First-principles data

[DFT-PBE] beta-Ge3N4 (P63/m): volume = 13 Å³ per atom
[DFT-PBE] cubic Li2S: volume = 15 Å³ per atom; vs observed: volume = 15.62 Å³/atom (diffraction)
[PBE+D3] cubic InSn (Pm-3m): volume = 27 Å³ per atom
[DFT-PBEsol] monoclinic Sc2TaNbO8 (Cm): volume = 14 Å³ per atom
[DFT-PBE] In3AlAsP2Sb (Ima2): volume = 28 Å³ per atom
[PBE+D3(BJ)] orthorhombic LuLaTe6 (Amm2): volume = 30 Å³ per atom
[PW91] tetragonal Cs2PdHgCl6 (I4/mmm): volume = 31 Å³ per atom; vs observed: volume = 30.03 Å³/atom (diffraction)
[rev-vdW-DF2] rhombohedral SnBiSbTe4 (R3m): volume = 33 Å³ per atom